With mBEEF, we obtain for Cs₂MgMnCl₆ (I4/mmm) a computed largest gap near E_F of 3.926 eV and a computed highest occupied to lowest unoccupied eigenvalue gap of 3.926 eV.
Calculations on In3AlP2Sb2 (Pm) with DFT-HSE06 yield a computed largest gap near E_F of 0.571 eV and a computed highest occupied to lowest unoccupied eigenvalue gap of 0.571 eV.
Calculations on a substitutional As impurity at the S site (site 1 of 2) in ordered AgGaS₁.₅Te₀.₅ (C2) (on 1 of 12 sublattice sites) with DFT-r2SCAN (remark: doubtful) yield a computed largest gap near E_F of 0.854 eV.
With DFT-HSE06, we obtain for a substitutional Rb impurity at the K site in K₂HfH₆ (P6̄2m) (8.33% Rb doping) a computed largest gap near E_F of 4.843 eV and a computed highest occupied to lowest unoccupied eigenvalue gap of 4.843 eV.
Calculations on a neutral Rb vacancy defect in Rb₂MnSe₂ (Ibam) (simulation box of 30 atoms) with HSEsol (remark: not the ground state) yield a computed largest gap near E_F of 2.153 eV, a computed highest occupied to lowest unoccupied eigenvalue gap of 0.057 eV, a total magnetic moment per cell of 29 Bohr magnetons and a largest on-site spin moment of 4.504 Bohr magnetons.
With HSE06+D3(BJ), we obtain for P substituting for S (site 2 of 3) in Ga6Al2Se5S3 (P3m1) (1 in 9) (remark: doubtful) a computed largest gap near E_F of 0.694 eV.
With r²SCAN0, we obtain for ScAuO₃ (Cmmm) a computed largest gap near E_F of 3.145 eV and a computed highest occupied to lowest unoccupied eigenvalue gap of 3.145 eV.
With CAM-B3LYP, we obtain for a substitutional Ge impurity at the P site in ordered CdSiP₀.₅As₁.₅ (C2) (on 1 of 4 sublattice sites) (remark: doubtful) a computed largest gap near E_F of 2.849 eV.
Calculations on a substitutional Pd impurity at the Zn site in ZnO (on 1 of 18 sublattice sites) with N12 yield a computed largest gap near E_F of 0.434 eV and a computed highest occupied to lowest unoccupied eigenvalue gap of 0.000 eV. Measurements on undoped ZnO (P63mc) find a band gap of 3.2 eV (300 K).
Calculations on a neutral Cl vacancy defect (site 1 of 3) in KMnCl₃ (P1̄) (simulation box of 30 atoms) with HISS yield a computed largest gap near E_F of 3.235 eV, a computed highest occupied to lowest unoccupied eigenvalue gap of 1.484 eV, a total magnetic moment per cell of 1 Bohr magnetons and a largest on-site spin moment of 4.500 Bohr magnetons.
With r²SCAN+rVV10, we obtain for Mg₂PN₃ (Cmc2₁) a computed largest gap near E_F of 4.286 eV and a computed highest occupied to lowest unoccupied eigenvalue gap of 4.286 eV. Experiment gives Mg2PN3 (Cmc21) an optical gap of 5.0 eV (at an unstated temperature, by diffuse reflectance spectroscopy).
With r²SCAN+rVV10, we obtain for alpha-YSF (P4/nmm) a computed largest gap near E_F of 1.722 eV and a computed highest occupied to lowest unoccupied eigenvalue gap of 1.722 eV.
Calculations on a neutral O vacancy defect (next to 4 Ga) in ordered Mg₀.₅Zn₀.₅Ga₂O₄ (R3m) (simulation box of 28 atoms) with DFT-r2SCAN yield a computed largest gap near E_F of 1.137 eV and a computed highest occupied to lowest unoccupied eigenvalue gap of 1.137 eV. When undoped Mg0.5Zn0.5Ga2O4 (alloy, spinel, Fd-3m) is measured, the optical gap is 4.75 eV (single crystal, optical absorption).
Calculations on Mg₃Zn₃S₄Se₂ (Cm) with mBEEF yield a computed largest gap near E_F of 3.052 eV and a computed highest occupied to lowest unoccupied eigenvalue gap of 3.052 eV.
Calculations on a substitutional La impurity at the Lu site in zircon-type LuVO₄ (I4₁/amd) (on 1 of 6 sublattice sites) with DFT-PBEsol yield a computed largest gap near E_F of 2.898 eV and a computed highest occupied to lowest unoccupied eigenvalue gap of 2.898 eV. Measurements on undoped LuVO4 (I41/amd) find a band gap of 3.8 eV (single crystal).
With DFT-PBEsol, we obtain for Nb₂O₅ (C2/m) a computed largest gap near E_F of 2.619 eV and a computed highest occupied to lowest unoccupied eigenvalue gap of 2.619 eV. Measurements on Nb2O5 (phase not stated) find a band gap of 3.4 eV (n-type).